{"formula": "AlN", "xc": "LDA", "C33 [GPa]": 378.2, "C44 [GPa]": 115.8, "observed": "C33 = 389 GPa (wurtzite, 298 K), C44 = 125 GPa"}
{"formula": "ordered Si₀.₅Sn₀.₅", "sg": "#186", "xc": "r2SCAN", "C33 [GPa]": 145.5, "C44 [GPa]": 33.95, "Poisson's ratio (Hill)": 0.227, "empirically estimated Vickers hardness [GPa]": 6.411, "aggregate compressional wave velocity VP [km s⁻¹]": 5.176, "vt (polycrystal) [km s⁻¹]": 3.076}
{"formula": "rhombohedral WS₂", "xc": "optB88-vdW", "C33 [GPa]": 52.06, "C44 [GPa]": 15.23, "Poisson's ratio (Hill)": 0.230}
{"formula": "Sr₂NbZrO₆", "sg": "#123", "xc": "PBE+U", "C33 [GPa]": 320.1, "C44 [GPa]": 63.57}
{"formula": "MgZnS2", "sg": "P-4m2", "xc": "PBEsol", "C33 [GPa]": 90.48, "C44 [GPa]": 32.82, "Poisson's ratio (Hill)": 0.341, "aggregate compressional wave velocity VP [km s⁻¹]": 5.708, "vt (polycrystal) [km s⁻¹]": 2.806, "Debye characteristic temperature from elastic data [K]": 340.9}
{"formula": "Zn2SnGeO6", "sg": "R3", "xc": "PBE", "C33 [GPa]": 262.6, "C44 [GPa]": 74.02}
{"formula": "Li₃As", "sg": "#194", "xc": "PBEsol", "C33 [GPa]": 93.67, "C44 [GPa]": 21.67}
{"formula": "Ge₂Si", "sg": "#156", "xc": "PBE", "C33 [GPa]": 155.8, "C44 [GPa]": 48.05, "Poisson's ratio (Hill)": 0.195, "empirically estimated Vickers hardness [GPa]": 8.024, "aggregate compressional wave velocity VP [km s⁻¹]": 5.736, "vt (polycrystal) [km s⁻¹]": 3.532}
{"formula": "K6BiAs", "sg": "P4/mmm", "xc": "LDA", "C33 [GPa]": 22.76, "C44 [GPa]": 18.11, "Poisson's ratio (Hill)": 0.275, "aggregate compressional wave velocity VP [km s⁻¹]": 3.090, "vt (polycrystal) [km s⁻¹]": 1.722, "Debye characteristic temperature from elastic data [K]": 178.1}
{"formula": "Li₃Bi", "sg": "#194", "xc": "PBEsol", "C33 [GPa]": 67.71, "C44 [GPa]": 14.09, "Poisson's ratio (Hill)": 0.162, "aggregate compressional wave velocity VP [km s⁻¹]": 3.415, "vt (polycrystal) [km s⁻¹]": 2.169, "Debye characteristic temperature from elastic data [K]": 257.6}
{"formula": "HfVN₂", "sg": "#187", "xc": "PBEsol", "C33 [GPa]": 622.8, "C44 [GPa]": 126.1, "Poisson's ratio (Hill)": 0.276, "aggregate compressional wave velocity VP [km s⁻¹]": 6.812, "vt (polycrystal) [km s⁻¹]": 3.790, "Debye characteristic temperature from elastic data [K]": 585.4}
{"formula": "CSi7", "sg": "P-4m2", "xc": "GFN1-xTB (tight binding)", "C33 [GPa]": 154.3, "C44 [GPa]": 67.30, "Poisson's ratio (Hill)": 0.282, "empirically estimated Vickers hardness [GPa]": 8.218, "aggregate compressional wave velocity VP [km s⁻¹]": 8.834, "vt (polycrystal) [km s⁻¹]": 4.864}
{"formula": "SrSi2", "sg": "R-3m", "xc": "LDA", "C33 [GPa]": 100.3, "C44 [GPa]": 47.75, "Poisson's ratio (Hill)": 0.236, "aggregate compressional wave velocity VP [km s⁻¹]": 5.842, "vt (polycrystal) [km s⁻¹]": 3.436, "Debye characteristic temperature from elastic data [K]": 398.5, "observed": "SrSi2 (P4332): Debye temperature = 380 K (polycrystal, from elastic constants, quoted from Hashimoto et al.)"}
{"formula": "alpha-GeTe", "sg": "#160", "xc": "rVV10", "C33 [GPa]": 36.90, "C44 [GPa]": 22.81, "Poisson's ratio (Hill)": 0.237, "aggregate compressional wave velocity VP [km s⁻¹]": 3.302, "vt (polycrystal) [km s⁻¹]": 1.939, "Debye characteristic temperature from elastic data [K]": 207.5, "observed": "Poisson's ratio = 0.25 (rhombohedral, ceramic, 300 K, derived from ultrasonic sound velocities), longitudinal speed of sound = 3.3 km/s (polycrystal, resonant ultrasound spectroscopy), transverse speed of sound = 1.8 km/s (polycrystal, resonant ultrasound spectroscopy), Debye temperature = 205 K (trigonal, distorted NaCl, calorimetric, three-dimensional Debye fit, 50 K to room temperature)"}
{"formula": "WMo3N4", "sg": "P-6m2", "xc": "PBEsol", "C33 [GPa]": 801.3, "C44 [GPa]": 243.7}
{"formula": "GaN", "xc": "AM05", "C33 [GPa]": 376.1, "C44 [GPa]": 91.76, "Poisson's ratio (Hill)": 0.256, "empirically estimated Vickers hardness [GPa]": 16.18, "aggregate compressional wave velocity VP [km s⁻¹]": 7.347, "vt (polycrystal) [km s⁻¹]": 4.208, "observed": "C33 = 390 GPa (wurtzite, 298 K), C44 = 100.1 GPa (wurtzite, 0 K, through-thickness acoustic resonance), Poisson's ratio = 0.255 (isotropic average of measured elastic constants), microindentation hardness = 12 GPa (300 K), longitudinal speed of sound = 8 km/s (wurtzite), transverse speed of sound = 4.444 km/s (single crystal, average of measured single-crystal elastic constants)"}
{"formula": "Sn₂PbSi₅", "sg": "#111", "case": "on the lattice of Sn2GeSi5", "xc": "r2SCAN", "C33 [GPa]": 139.1, "C44 [GPa]": 57.11, "Poisson's ratio (Hill)": 0.293, "aggregate compressional wave velocity VP [km s⁻¹]": 5.492, "vt (polycrystal) [km s⁻¹]": 2.971, "Debye characteristic temperature from elastic data [K]": 343.4}
{"formula": "Ni₃Hg₂Ga", "sg": "#123", "xc": "PBE", "C33 [GPa]": 144.5, "C44 [GPa]": 57.19, "Poisson's ratio (Hill)": 0.379}
{"formula": "CsKCdSe₂", "sg": "#115", "xc": "vdW-DF-C09", "C33 [GPa]": 50.15, "C44 [GPa]": 4.00, "Poisson's ratio (Hill)": 0.383, "aggregate compressional wave velocity VP [km s⁻¹]": 2.940, "vt (polycrystal) [km s⁻¹]": 1.282, "Debye characteristic temperature from elastic data [K]": 132.3}
{"formula": "WSSe", "sg": "#164", "xc": "LDA", "C33 [GPa]": 51.92, "C44 [GPa]": 14.69, "Poisson's ratio (Hill)": 0.245}
{"formula": "9R Li", "sg": "#166", "xc": "PBE+D3", "C33 [GPa]": 30.64, "C44 [GPa]": 5.26, "Poisson's ratio (Hill)": 0.322, "aggregate compressional wave velocity VP [km s⁻¹]": 6.067, "vt (polycrystal) [km s⁻¹]": 3.111, "Debye characteristic temperature from elastic data [K]": 390.0, "observed": "Li (Im-3m): longitudinal speed of sound = 6000 m/s, transverse speed of sound = 2820 m/s (at 12 MHz); Li (bcc, Im-3m): Debye temperature = 344 K; Li (phase not stated): Poisson's ratio = 0.359 (83 K)"}
{"formula": "Cu₂ScGaO₄", "sg": "#164", "xc": "PBEsol", "C33 [GPa]": 440.7, "C44 [GPa]": 22.92}
{"formula": "Cs₂PdC₂", "sg": "#164", "xc": "r2SCAN", "C33 [GPa]": 205.7, "C44 [GPa]": 4.16, "Poisson's ratio (Hill)": 0.328}
{"formula": "Ca₂BiCl", "sg": "#156", "xc": "LDA", "C33 [GPa]": 52.35, "C44 [GPa]": 5.92, "Poisson's ratio (Hill)": 0.357, "aggregate compressional wave velocity VP [km s⁻¹]": 3.317, "vt (polycrystal) [km s⁻¹]": 1.564, "Debye characteristic temperature from elastic data [K]": 163.7}
{"formula": "Al₂GaN₃", "sg": "#156", "xc": "r2SCAN", "C33 [GPa]": 398.7, "C44 [GPa]": 111.4, "Poisson's ratio (Hill)": 0.247, "empirically estimated Vickers hardness [GPa]": 18.98, "aggregate compressional wave velocity VP [km s⁻¹]": 9.357, "vt (polycrystal) [km s⁻¹]": 5.423}
{"formula": "wurtzite ZnS", "xc": "PBEsol", "C33 [GPa]": 150.5, "C44 [GPa]": 28.50, "observed": "C33 = 140 GPa (single crystal, ultrasonic), C44 = 28.6 GPa"}
{"formula": "ordered CdSe₀.₅Te₀.₅", "sg": "#115", "xc": "PBE", "C33 [GPa]": 49.94, "C44 [GPa]": 18.51, "Poisson's ratio (Hill)": 0.342, "aggregate compressional wave velocity VP [km s⁻¹]": 3.269, "vt (polycrystal) [km s⁻¹]": 1.601, "Debye characteristic temperature from elastic data [K]": 166.3}
{"formula": "YPd2Si2", "sg": "I4/mmm", "case": "on the lattice of YNi2Si2", "xc": "PBEsol", "C33 [GPa]": 380.9, "C44 [GPa]": 105.4, "Poisson's ratio (Hill)": 0.357, "aggregate compressional wave velocity VP [km s⁻¹]": 6.655, "vt (polycrystal) [km s⁻¹]": 3.136, "Debye characteristic temperature from elastic data [K]": 430.4}
{"formula": "hexagonal ZnSe", "xc": "PBE", "C33 [GPa]": 111.7, "C44 [GPa]": 22.61, "Poisson's ratio (Hill)": 0.296, "aggregate compressional wave velocity VP [km s⁻¹]": 4.274, "vt (polycrystal) [km s⁻¹]": 2.303, "Debye characteristic temperature from elastic data [K]": 266.6, "observed": "ZnSe (F-43m): longitudinal speed of sound = 4.27 km/s (298 K), transverse speed of sound = 2.46 km/s, Debye temperature = 278.5 K (from elastic constants, ultrasonic elastic constants at low temperature); ZnSe (zinc blende, F-43m): Poisson's ratio = 0.28"}
{"formula": "WGe₂", "sg": "#180", "xc": "r2SCAN", "C33 [GPa]": 376.4, "C44 [GPa]": 105.3, "Poisson's ratio (Hill)": 0.258, "aggregate compressional wave velocity VP [km s⁻¹]": 5.255, "vt (polycrystal) [km s⁻¹]": 3.003, "Debye characteristic temperature from elastic data [K]": 402.2}
{"formula": "BaSrPCl", "sg": "#123", "xc": "PBEsol", "C33 [GPa]": 110.2, "C44 [GPa]": 14.42, "Poisson's ratio (Hill)": 0.257, "aggregate compressional wave velocity VP [km s⁻¹]": 4.220, "vt (polycrystal) [km s⁻¹]": 2.415, "Debye characteristic temperature from elastic data [K]": 256.3}
{"formula": "YSc₂N₃", "sg": "#164", "xc": "r2SCAN", "C33 [GPa]": 411.0, "C44 [GPa]": 145.4, "Poisson's ratio (Hill)": 0.198, "aggregate compressional wave velocity VP [km s⁻¹]": 8.927, "vt (polycrystal) [km s⁻¹]": 5.480, "Debye characteristic temperature from elastic data [K]": 776.8}